Compound	Space group	Case	measured	Theory	Remark	Result
Y2ScTiO6	R-3	-	-	DFT-r2SCAN	-	density 4.949 g/cm³; mean distance to the nearest neighbour 2.079 Å; lattice constant a 5.635 Å; lattice constant c 13.42 Å; mean distance from the Ti site to its 6 nearest neighbours 2.035 Å
SbOCl	P4/nmm	on the lattice of SbOBr	-	HSE06+BSE	-	median energy of the optical transitions 5.444 eV
tetragonal ZrRuIr₂	P4/mmm, No. 123	-	-	MACE-MPA-0 (machine-learned potential)	without LO-TO splitting	highest zone-center phonon 195 cm⁻¹
Hf3Te4	R-3m	-	-	rev-vdW-DF2	-	formation energy -0.49 eV per atom
Hf2Ti4NiSb	Pm	+1.6% biaxial strain in the (100) plane	-	PBEsol+DMFT	-	largest lasting moment of a d shell in the paramagnet 0.214 μB; largest instantaneous moment of a d shell 1.678 μB; mass enhancement of the quasiparticles 1.195
triclinic C₁₀H₁₈Br₂N₄O₂Sn	P-1, No. 2	-	-	rVV10	doubtful: the cell isn't fully relaxed	hole mass (harmonic mean over directions) 4.033 m_e
Zr3Pd2Si4	C2/m	-	-	DFT-r2SCAN	-	volume 16.6 Å³ per atom
TiGe2	I4/mmm	-	TiGe2 (Fddd): volume 15.97 Å³/atom (diffraction)	PET-OMAD-S (machine-learned potential)	-	volume 15.7 Å³ per atom
Sn5Pb3Si2	Imm2	-	-	PET-MAD-S 1.6 (machine-learned potential)	-	bulk modulus 42 GPa
monoclinic MgGaSiN₃	Cc, No. 9	+1% equibiaxial strain in (001)	-	DFT-HSE06	-	volume 11.0 Å³ per atom
PbNiC2O6	R-3m	at 5 GPa	-	DFT-HSE06	-	lattice constant a 4.903 Å; lattice constant c 15.97 Å; density 5.785 g/cm³; mean distance to the nearest neighbour 1.504 Å; shortest distance from C to its first shell of neighbours 1.276 Å; longest distance from C to its first shell of neighbours 1.276 Å
tetragonal Co₂Pd₂Pt	I4mm, No. 107	-	-	DFT-HSE06	-	computed band gap 0.00 eV